TlInO2 (R-3m, rhombohedral) | r2SCAN+rVV10 | modulus of rigidity (G): 43 GPa | Young modulus: 114 GPa
Ti4NiCd (P4/mmm) | r2SCAN | mass per unit volume: 6.13 g/cm³ | ΔE vs. competing phases: 8 meV atom⁻¹ | cohesive energy per atom: 4.25 eV/atom | DOS at the Fermi level: 0.62 per eV per atom
Na4SnO3 (P-1) | PBE | mass per unit volume: 2.98 g/cm³ | ΔE vs. competing phases: 14 meV atom⁻¹ | cohesive energy per atom: 3.48 eV/atom
Co3MnF12 (P-1, triclinic) | HSE06 | net magnetization: 0.00 μB/atom
Ba2CuSi2O7 (P-421m, tetragonal) | r2SCAN (remark: the magnetic order is undecided) | net magnetization: 0.00 μB/atom
RuMo2Se4 (P-1, triclinic) | r2SCAN | modulus of rigidity (G): 31 GPa | Young modulus: 77 GPa
PrMoO3 (Pnma, orthorhombic) | r2SCAN+U (remark: 4f moments left out) | maximum local moment m_max: 1.68 Bohr magnetons | spontaneous magnetization: 0.00 T | energy by which FM order is favored over the best competing order: -79 meV per magnetic atom
YbCrSb (P4/nmm, tetragonal) | HSE06 | HSE06 band gap: 0.00 eV
2H-BaMnO3 (P63/mmc) | r2SCAN+rVV10 | maximum local moment m_max: 2.38 Bohr magnetons | spontaneous magnetization: 0.00 T | energy by which FM order is favored over the best competing order: -168 meV per magnetic atom [measured: ordered moment 1.31 μB (for Mn, 1.7 K, neutron powder diffraction)]
2H-MoTe2 (P63/mmc) | r2SCAN+D4 | mass per unit volume: 7.51 g/cm³ | ΔE vs. competing phases: -79 meV atom⁻¹ [measured: density 7.78 g/cm³ (hexagonal, powder, theoretical density from lattice constants)]
barium sulphate (I41/amd, tetragonal) | r2SCAN | r2SCAN high-frequency relative permittivity: 2.58
LiBaTaO4 (I-4, tetragonal) | r2SCAN | average volume per atom: 16.6 Å³ per atom
AgAl2Te3I (Cm, monoclinic) | r2SCAN+rVV10 | mass per unit volume: 4.86 g/cm³ | ΔE vs. competing phases: 22 meV atom⁻¹ | cohesive energy per atom: 3.29 eV/atom
Hf6CoIn (P4mm, tetragonal) | r2SCAN | E_form: -0.16 eV/atom
Ba2AgO2Cl (R-3m, rhombohedral) | DD-r2SCANH with spin-orbit coupling | computed Eg: 5.15 eV
MnVS2 (R-3m, rhombohedral) | r2SCAN | net magnetization: 0.00 μB/atom
Ti5O8 (F-43m, cubic), double counting: fixed, kelvin: 600 | PBEsol+DMFT at 600 K with a fixed double counting, paramagnetic | DMFT gap in the paramagnetic phase: 0.0 eV | m*/m_DFT from DMFT: 1.5 | γ per formula unit (DMFT): 54.2 mJ/(mol K²) | maximum persistent local moment μ_loc (one Cartesian component, paramagnetic DMFT): 0.4 Bohr magnetons | largest instantaneous local magnetic moment along one axis from DMFT: 1.34 Bohr magnetons
beta-silver tetraiodomercurate(II) | G₀W₀@r2SCAN, before the exciton | computed fundamental gap from G0W0 without electron–hole interaction: 2.57 eV
bismuth iron oxide (P213, cubic) | r2SCAN+U | modulus of rigidity (G): 46 GPa | Young modulus: 120 GPa
Ti3Fe2H2 (I4/mmm, tetragonal) | r2SCAN (remark: the magnetic order is undecided) | net magnetization: 0.00 μB/atom
GaAsO3 (P-1, triclinic) | r2SCAN+rVV10 | mass per unit volume: 4.25 g/cm³ | ΔE vs. competing phases: 78 meV atom⁻¹ | cohesive energy per atom: 4.57 eV/atom
TbBS3 (P63/m) | r2SCAN | mass per unit volume: 3.88 g/cm³ | ΔE vs. competing phases: 127 meV atom⁻¹
LaBe2H7 (Cm, monoclinic) | PBEsol | mass per unit volume: 3.26 g/cm³
CoIrBeSi (F-43m, cubic) | r2SCAN | net magnetization: 0.00 μB/atom